First-principles data

| compound | space group | method | calculated electronic band gap [eV] | observed |
|---|---|---|---|---|
| Hg2SnF6 | P-1 | HSE06 | 3.4 | - |
| monoclinic Rb2TaNbO6 | C2/m | HSE06 | 4.7 | - |
| tetragonal LiScO2 | I4_1/amd | HSE06 | 5.8 | - |
| hexagonal TaCoSi | P-62m | r2SCAN+rVV10 | 0.0 | - |
| ThW2O8 | I-4 | HSE06 | 5.3 | - |
| tetragonal Bi2O2ICl | P4mm | HSE06 | 2.3 | Bi2O2ICl (alloy, P4/nmm): band gap = 1.86 eV (optical absorption edge) |
| β-Cu3Sb | - | r2SCAN | 0.0 | - |
| pyrargyrite (Ag3SbS3) | - | HSE06 | 1.6 | optical gap = 1.93 eV (pyrargyrite, single crystal, 300 K, synthetic crystal, absorption edge) |
| trigonal LiScZnP2 | P3m1 | HSE06 | 0.8 | - |
| monoclinic Na3SnS3 | C2/m | HSE06 | 3.1 | - |
| RbHg2PBr2 | P-4m2 | DD-RSH-CAM with spin-orbit coupling | 2.5 | - |
| SrCd(TeO3)2 | P1 | r2SCAN | 3.4 | - |